{"formula": "triclinic CaSi₂O₅", "case": "boron at the silicon position (B_Si) (site 2 of 5), 1/8 substitution", "xc": "PBEsol", "remark": "doubtful: the cell isn't fully relaxed", "net spin moment of the cell [μB]": 1, "largest spin moment on one atom [μB]": 0.548}
{"formula": "ordered Hf₀.₅Ti₀.₅Si₂", "sg": "Pmma", "xc": "r²SCAN", "formation energy [eV per atom]": -0.55}
{"formula": "tetragonal HfO₂", "case": "cobalt at the hafnium position (Co_Hf), doped with 25% cobalt", "xc": "MGGAC", "net spin moment of the cell [μB]": 5.005, "largest spin moment on one atom [μB]": 3.347}
{"formula": "NiTiGe half-Heusler", "xc": "PBE0", "volume [Å³ per atom]": 14.6}
{"formula": "Nb₇TaAs₂P₆", "sg": "Cm", "case": "neutral niobium vacancy defect (v_Nb) (site 2 of 7), 32-site supercell", "xc": "r²SCAN+SOC", "density of states within about 0.4 eV of the Fermi level [states/eV per atom]": 0.419}
{"formula": "scheelite-type VYO₄", "xc": "HSE06", "lattice constant a [Å]": 5.015, "lattice constant c [Å]": 11.21, "experiment": "a = 5.032, c = 11.233 Å (powder, synchrotron X-ray diffraction)"}
{"formula": "La2AgCu", "sg": "Pmn21", "case": "(100) surface, 9.4 Å film", "xc": "HSE06", "density of states within about 0.2 eV of the Fermi level [states/eV per atom]": 0.860}
{"formula": "Cu₈Ni₄Y", "sg": "C2/m", "case": "neutral antisite nickel on the copper sublattice (Ni_Cu) (14-fold site), 26-atom host supercell, chemical potentials taken from the elemental phases", "xc": "LDA", "remark": "doubtful: it includes the strain energy of another functional's geometry", "formation energy [eV]": 0.03}
{"formula": "SnMg₄SeS₂Te₂", "sg": "Pm", "xc": "WC", "remark": "doubtful: it includes the strain energy of another functional's geometry", "energy of mixing from Mg4SnS3Te2 and Mg4SnSe3Te2 in the R3m structure [meV/atom]": 1.817}
{"formula": "GaCoRuTa", "sg": "F4̄3m", "case": "(110) surface, t_film = 8.5 Å", "xc": "PBEsol", "surface energy [J/m²]": 2.20}
{"formula": "ordered SnS₁.₂Se₀.₈", "sg": "Cm", "xc": "r²SCAN+D3(BJ)", "lattice constant a [Å]": 13.78, "lattice constant b [Å]": 3.729, "lattice constant c [Å]": 14.26}
{"formula": "Pt₅Rh₂", "sg": "C2/m", "xc": "PBEsol", "density of states within about 0.2 eV of the Fermi level [states/eV per atom]": 1.813}
{"formula": "InTi₂N", "sg": "R3̄m", "case": "(112̄0) surface, t_film = 4.6 Å", "xc": "HSE06", "remark": "doubtful: it includes the strain energy of another functional's geometry", "surface energy [J/m²]": 1.78}
{"formula": "Mg3Sc4Ru", "sg": "P4/mmm", "case": "neutral Ar interstitial, 32-atom cell", "xc": "r²SCAN", "density of states within about 0.4 eV of the Fermi level [states/eV per atom]": 0.713}
{"formula": "CrRu2", "sg": "C2/m", "case": "(001) surface, 18.1 Å film", "xc": "PBEsol", "mean distance to the nearest neighbour [Å]": 2.549, "distance between the film's outermost nuclei [Å]": 16.34, "shortest distance between two atoms [Å]": 2.498}
{"formula": "chalcostibite CuSbS₂", "case": "palladium at the antimony position (Pd_Sb), 1/8 substitution", "xc": "r²SCAN", "theoretical widest gap near the Fermi level [eV]": 0.394, "theoretical gap between filled and empty levels [eV]": 0.000, "experiment": "CuSbS2 (Pnma): band gap 1.5 eV (direct, p-type)"}
{"formula": "Mg₅SrTeSe₅", "sg": "P1", "xc": "PBEsol", "formation energy [eV per atom]": -1.28}
{"formula": "LiSbS", "sg": "P2₁/m", "xc": "SG4", "theoretical gap between filled and empty levels [eV]": 0.000}
{"formula": "Pt₄Rh₇Ru", "sg": "P3̄m1", "xc": "HSE12s+SOC", "density of states within about 0.4 eV of the Fermi level [states/eV per atom]": 0.971}
{"formula": "Sc4PtZn2Ga", "sg": "R-3m", "case": "Ti substituting for Sc (8-fold site), 1 in 16", "xc": "PBEsol", "density of states within about 0.4 eV of the Fermi level [states/eV per atom]": 0.608}
{"formula": "Pt2Pd5Al", "sg": "Pbam", "case": "neutral Pt vacancy, 32-atom cell", "xc": "WC", "density of states within about 0.4 eV of the Fermi level [states/eV per atom]": 1.040}
{"formula": "BiCo₃La₃", "sg": "P6₃/m", "case": "(0001) surface, t_film = 10.6 Å", "xc": "HSE06", "remark": "doubtful: it includes the strain energy of another functional's geometry", "surface energy [J/m²]": 1.13}
{"formula": "ZrTa3C4", "sg": "I4/mmm", "xc": "r²SCAN", "density of states within about 0.4 eV of the Fermi level [states/eV per atom]": 0.287}
{"formula": "In₃Ca₄", "sg": "R3̄", "case": "(101̄0) surface, t_film = 8.3 Å", "xc": "PBEsol", "surface energy [J/m²]": 0.72}
{"formula": "In6GaAs7", "sg": "I-4m2", "case": "neutral Li interstitial, 28-atom cell, from the pure elements", "xc": "PET-MAD-S 1.6 (machine-learned potential)", "formation energy [eV]": -0.75}
{"formula": "Ni₂Pt₃Co₃", "sg": "Immm", "case": "(100) surface, t_film = 3.6 Å", "xc": "HSE06", "density of states within about 0.2 eV of the Fermi level [states/eV per atom]": 0.254, "spin polarisation near the Fermi level [%]": -22.50, "largest spin moment on one atom [μB]": 2.471}
{"formula": "Sn₂ZrS₆", "sg": "P3̄1m", "case": "arsenic at the sulfur position (As_S), 1/18 substitution", "xc": "LDA", "net spin moment of the cell [μB]": 0.946, "largest spin moment on one atom [μB]": 0.584}
{"formula": "M'-TaGdO₄", "case": "titanium at the tantalum position (Ti_Ta), doped with 25% titanium", "xc": "PBEsol+SOC", "remark": "doubtful", "net spin moment of the cell [μB]": 26.82, "largest spin moment on one atom [μB]": 6.723, "largest orbital moment on one atom, in size [μB]": 0.007}
{"formula": "Pt₂Mo₂NbSi₆", "sg": "Cm", "xc": "HSE12s", "theoretical band gap [eV]": 0.00}
{"formula": "Al₂In₅As₆Sb", "sg": "Cm", "case": "neutral antisite arsenic on the aluminum sublattice (As_Al) (next to 4 As), 28-atom host supercell, chemical potentials taken from the elemental phases", "xc": "HSE06", "remark": "doubtful: it includes the strain energy of another functional's geometry", "formation energy [eV]": 2.52}
{"formula": "Ag₂MgSiSSe₃", "sg": "Cm", "case": "(010) surface, t_film = 4.1 Å", "xc": "PBEsol", "ionization potential [eV]": 5.57}
{"formula": "Sn2HfSiO6", "sg": "R3", "case": "neutral Hf vacancy, 40-atom cell", "xc": "DD-r²SCANH", "remark": "doubtful: the moment doesn't fit the electron count, so bands are partly filled on this k-mesh", "theoretical widest gap near the Fermi level [eV]": 2.632, "theoretical gap between filled and empty levels [eV]": 0.000, "net spin moment of the cell [μB]": 0.750, "largest spin moment on one atom [μB]": 0.186}